DFT results

1. MgMnOS in #8: B3LYP calculated band gap 2.14 eV
2. BaSn₃O₄, sheet: PBE+D3 (remark: doubtful) ionization potential 4.85 eV
3. monoclinic ZrO2 in P21/c, -3% biaxial strain in the (001) plane: PET-MAD-S 1.6 (machine-learned potential) volume 11.5 Å³ per atom [measured: unstrained ZrO2 (P21/c): volume 11.74 Å³/atom (diffraction)]
4. CaY₂CrO₆ in #148, -2% isotropic strain within the (0001) plane: DFT-PBEsol net moment 0.20 μB per atom
5. La₃Pb in #221: DFT (LDA) (remark: doubtful) mean Fermi velocity 3.572 10⁵ m/s
6. HfZr₂Ti₃N₆ in #8, -3% isotropic strain within the (001) plane: DFT-r2SCAN lattice constant a 15.67 Å, lattice constant b 3.032 Å, lattice constant c 5.524 Å, density 7.901 g/cm³, mean distance to the nearest neighbour 2.126 Å, shortest distance from N to its first shell of neighbours 2.071 Å
7. ScTiAl₂O₆ in #146: DFT-PBE density of states within about 0.2 eV of the Fermi level 0.517 states/eV per atom, spin polarisation near the Fermi level 100 %, largest spin moment on one atom 0.655 μB
8. calcium dichloride, sheet: r2SCAN+D3(BJ) ionization potential 8.58 eV
9. GeSSe in #156: PBE+D3(BJ) (remark: without LO-TO splitting) top optical phonon 354 cm⁻¹
10. Li₂Ca in #227: DFT-PBEsol density of states within about 0.2 eV of the Fermi level 0.863 states/eV per atom
11. La₂AgZn in #123: PET-OMat-S (machine-learned potential) volume 27.3 Å³ per atom
12. Cd₅S₂Se₂Te in #160: PET-OMat-S+D3(BJ) (machine-learned potential) (remark: without LO-TO splitting) top optical phonon 283 cm⁻¹
13. 1T-SnSSe, +1.2% [112̄0] uniaxial strain: PBE+D3(BJ) calculated smallest direct gap 1.099 eV
14. lonsdaleite elemental silicon: DFT-PBEsol (remark: doubtful: the gap is so narrow that the bands may be inverted) mean electron mass 0.27 electron masses [measured: Si (phase not stated): electron mass 0.19 m_e (lowest value of the anisotropic mass)]
15. ZrHf₃Si₄ in #47: DFT (LDA) density of states within about 0.2 eV of the Fermi level 0.431 states/eV per atom
16. TiMoRe2 in Fm-3m, -2% biaxial strain in the (110) plane: DFT-PBE lowest optical phonon at the zone centre (negative if imaginary) 173.7 cm⁻¹
17. arsenous iodide in #148, -0.8% [11̄00] uniaxial strain: r2SCAN+D3(BJ) calculated smallest direct gap 2.445 eV
18. cadmium zirconate in #161: vdW-DF2 hole mass (harmonic mean over directions) 2.407 m_e, shear modulus (Hill average) 62.94 GPa, Young's modulus (Hill average) 164.7 GPa, elastic constant C11 256.7 GPa, elastic constant C12 122.7 GPa
19. Pb₄Se₃S in #221: DFT-PBEsol calculated band gap 0.00 eV
20. Ge₂ZrTiO₆ in #107: WC volume 13.2 Å³ per atom
21. Sr₂Hf₂SiCl₅ in #71: vdW-DF2 energy of formation -1.82 eV per atom
22. HfRuN2 in P3m1: DFT (LDA) mean Fermi velocity 2.685 10⁵ m/s
23. boron nitride, sheet, in-plane εxx = εyy = +3%: DFT (LDA) (remark: without LO-TO splitting) top optical phonon 1234 cm⁻¹
24. Cu₂InGaO₄ in #164, +2.4% [11̄00] uniaxial strain: DFT-PBEsol volume 12.4 Å³ per atom
25. Ba₂TiPbO₆ in #38: DFT-r2SCAN calculated smallest direct gap 1.511 eV
26. HfZr₂CrN₄ in #12: DFT-PBEsol density of states within about 0.2 eV of the Fermi level 0.323 states/eV per atom, spin polarisation near the Fermi level -38.95 %, largest spin moment on one atom 1.290 μB
27. CoPt₂NiSi₄ in #6, +6.75% [001]/[010] shear strain: MACE-MPA-0 (machine-learned potential) energy relative to the unstrained cell 18.30 meV/atom, shear stress 6.320 GPa
28. Sn₂CGe in #160, uniaxially strained by +2% along [11̄00], zero transverse strain: DFT-r2SCAN calculated band gap 0.00 eV
29. FeCoB₂ in #31: PET-OMat-S (machine-learned potential) energy of formation -0.36 eV per atom
30. VNbCP in P-6m2, -0.8% biaxial strain in the (10-10) plane: PET-MAD-S 1.6 (machine-learned potential) energy relative to the unstrained cell 2.337 meV/atom, mean in-plane stress, positive in tension -3.671 GPa
31. bulk Janus 3R-MoSSe: r2SCAN+rVV10 (remark: doubtful: it includes the strain energy of another functional's geometry) energy of formation -0.89 eV per atom
32. Ba₂ZrTiO₆ in #123: WC volume 13.7 Å³ per atom